DFT results

Task: estimate the PW91 result for K1 Li1 Nb1 O6 Ta1 [R3, No. 146].
Answer: ΔEf -2.67 eV/atom

Q: What does MACE-MPA-0 (machine-learned potential) give for Cs6AuCuO2 [P-6m2]?
A: The ΔEf is -0.64 eV/atom.

Task: estimate the PET-OMAD-S (machine-learned potential) result for Ge9Si [R3m].
Answer: bulk modulus 67 GPa

Q: What does PBE give for Ta1 Ti1 [Cmmm, No. 65]?
A: The unit-cell parameter a is 3.285 Å, the length of lattice vector b is 4.640 Å, the cell length c is 4.636 Å, the density is 10.75 g/cc, the mean nearest-neighbour (NN) spacing is 2.841 Å and the shortest center-to-vertex distance in the Ti coordination polyhedron is 2.841 Å.

Task: estimate the PBEsol result for Mg3 O4 Zn1 [Cmmm, No. 65] (+2.4% biaxial strain in the (001) plane, other dimensions held).
Answer: calculated energy band gap 2.92 eV

Task: estimate the PET-OMAD-S (machine-learned potential) result for Ca1 F2 [Pmc21, No. 26].
Answer: volume per atom 14.0 A^3/atom
Experimentally, Ca1 F2 (Fm-3m) has a volume of 13.50 Å³/atom (100 K, diffraction).

Q: What does PET-OMat-S (machine-learned potential) give for Mg1 Os2 Sc1 Y4 [R-3m, No. 166] (remark: without LO-TO splitting)?
A: The top zone-centre optical mode is 253 1/cm.

Task: estimate the PBEsol result for Ni3 Pb1 S2 Sn1 [R-3m, No. 166] (+3% biaxial strain in the (0001) plane).
Answer: calculated energy band gap 0.00 eV

Q: What does r²SCAN give for Cd3 Mg3 Se1 Te5 [P3m1, No. 156]?
A: The ΔEf is -0.84 eV/atom.

Task: estimate the PBE result for Si2 Ti1 [Immm, No. 71].
Answer: volume per atom 14.2 A^3/atom
In experiments on Si2 Ti1 (Fddd), the volume is 14.14 Å³/atom (diffraction).

Q: What does r²SCAN+rVV10 give for Si1 Zr1 [Fm-3m, No. 225] (remark: without LO-TO splitting)?
A: The top zone-centre optical mode is 355 1/cm.

Q: What does PBE give for Mg4SeTe3 [P3m1]?
A: The unit-cell parameter a is 4.521 Å, the cell length c is 14.68 Å, the density is 3.572 g/cc, the mean nearest-neighbour (NN) spacing is 2.728 Å, the shortest center-to-vertex distance in the Se coordination polyhedron is 2.591 Å and the first-shell Se bond distance (max.) is 2.693 Å.

Task: estimate the PET-OMAD-S (machine-learned potential) result for N1 Zr1 [P63/mmc, No. 194] (-0.8% biaxial strain in the (0001) plane).
Answer: lowest zone-center optical phonon frequency (negative if imaginary) 178.4 1/cm

Q: What does LDA give for Ni [Fm-3m, No. 225]?
A: The single-crystal elastic constant C11 is 351.8 GPa, the single-crystal elastic constant C12 is 212.8 GPa, the single-crystal elastic constant C44 is 155.7 GPa, the VRH Poisson's ratio is 0.310, the speed of sound (longitudinal, polycrystalline) is 6.503 km s⁻¹ and the transverse elastic wave velocity in the polycrystal is 3.411 km s⁻¹.
Measurements on Ni (Fm-3m) find a C11 of 245 GPa (single crystal, 300 K), a C12 of 147.3 GPa (fcc), a C44 of 124.2 GPa (single crystal, 298 K), a Poisson's ratio of 0.31 (fcc, 298 K), a longitudinal speed of sound of 5.63 km/s (polycrystal, 293 K) and a transverse speed of sound of 2990 m/s (polycrystal, unmagnetized).

Q: What does PBE give for Ag1 O4 Sr2 [I4/mmm, No. 139] (+1% uniaxial strain along [100]) (remark: doubtful)?
A: The electronic density of states near the Fermi level (within about 0.2 eV) is 0.183 states/eV per atom.

Task: estimate the PET-MAD-S 1.6 (machine-learned potential) result for kesterite Cu2MgSnS4 (+1% biaxial strain in the (001) plane).
Answer: volume per atom 20.8 A^3/atom